zinc-blende GaN, (110) slab, 6.4 Å thick film by HSE06@PBE => calculated band gap 2.6 eV [measured: bulk GaN (zincblende, F-43m): band gap 3.27 eV (direct)]
fluorite-type PtSn2, (111) slab, 3.7 Å thick film by AM05 => density of states within about 0.2 eV of the Fermi level 0.712 states/eV per atom
ordered Ti0.5Zr0.5, (100)-cut slab, ~8 Å slab cut parallel to {11-20} of the hexagonal parent structure, with Nb occupying the outermost Ti sites by DFT-LDA => work function 3.7 eV
InGaPSb (#156), (11-20) slab, 6.3 Å thick film by MACE-MPA-0 (machine-learned potential) => surface energy 0.4 J/m2
Ti2CuAl (#47), (110) slab, 7.0 Å thick film by DFT (PBE) => mean distance to the nearest neighbour 2.676 Å, distance between the film's outermost nuclei 4.991 Å, shortest distance between two atoms 2.659 Å
In, (001)-cut slab, approx. thickness 7 Å, Al instead of the outermost In by DFT (PBEsol) => work function 3.8 eV
YSc4GaN6 (#10), Si on the N site (Si_N) (site 2 of 4), 1 out of 12 by DFT-LDA (remark: doubtful: it includes the strain energy of another functional's geometry) => substitution energy 5.8 eV
tetragonal ZrO2, Nb on the Zr site (Nb_Zr), 25% Nb doping, -0.5% biaxial strain in the (001) plane by DFT (PBEsol) (remark: doubtful) => largest spin moment on one atom 0.712 μB
tetragonal CsO2, (001) slab, 14.3 Å thick film by DFT (PBE) => calculated band gap 0.0 eV
cubic spinel ZnIn2O4 by DFT (PBEsol) => highest zone-centre vibration of the computed cell 574.7 cm⁻¹
VAlO3 (#148), (0001) slab, 9.1 Å thick film by DFT (PBEsol) => density of states within about 0.2 eV of the Fermi level 0.752 states/eV per atom, spin polarisation near the Fermi level 99.64 %, largest spin moment on one atom 1.298 μB
CaF2 (#62), (001) slab, 10.4 Å thick film by PET-MAD-S 1.6 (machine-learned potential) => surface energy 0.7 J/m2 [measured: CaF2 (phase not stated): surface energy 0.45 J/m² (78 K)]
chalcopyrite AgInS2 (#122), (110) slab, 4.2 Å thick film by DFT (PBE) => mean distance to the nearest neighbour 2.436 Å, distance between the film's outermost nuclei 3.012 Å, shortest distance between two atoms 2.430 Å
LiZrNbCu (#25), (010) slab, 10.9 Å thick film by DFT (PBE) => work function 3.9 eV
TiSiO4 (#65) by hybrid DFT (HSE06) => calculated widest gap near the Fermi level 2.641 eV, calculated gap between filled and empty levels 2.641 eV
NiAl (P213), (001) surface, 11.6 Å film by DFT (PBE) => calculated band gap 0.0 eV [measured: bulk NiAl (CsCl structure, Pm-3m): band gap 0 eV (metallic, no gap)]
ordered CdS0.5Se0.5 (#156) by DFT (PBE) => lattice constant a 4.291 Å, lattice constant c 7.007 Å, density 4.992 g/cm³, mean distance to the nearest neighbour 2.600 Å, mean distance from Se to its 4 nearest neighbours 2.666 Å
Sb4SSeTe4 (#8), two-dimensional crystal, 1-layer slab by PET-MAD-S 1.6+D3(BJ) (machine-learned potential) => formation energy -0.1 eV/atom
AlCu (#123) by DFT (PBEsol) => formation energy -0.2 eV/atom [measured: AlCu (C2/m): formation enthalpy -9.8 kcal/mol (298 K)]
MnCr2S4 (#141) by DFT-LDA (remark: doubtful: the moment doesn't fit the electron count, so bands are partly filled on this k-mesh) => largest spin moment on one atom 3.363 μB [measured: MnCr2S4 (Fd-3m): ordered moment 4.7 μB (powder, for Mn, 4.2 K, neutron diffraction)]
Zr3RuW2Si3 (#38), (010) slab, 18.3 Å thick film by PET-OMat-S (machine-learned potential) => surface energy 2.5 J/m2
LaHg (#123), Cd on the Hg site (Cd_Hg), 6.25% Cd doping, +3% biaxial strain in the (001) plane by DFT (PBEsol) => lattice constant a 3.957 Å, lattice constant c 3.669 Å, mean distance from the doped site to its 14 nearest neighbours 3.559 Å, change in volume per atom 0.327 %
L10 NiFe (#123), (101) slab, 10.1 Å thick film by PW91 (remark: doubtful: it includes the strain energy of another functional's geometry) => surface energy 2.3 J/m2
YSc2AlN4 (#8) by revPBE => hole mass (harmonic mean over directions) 0.485 m_e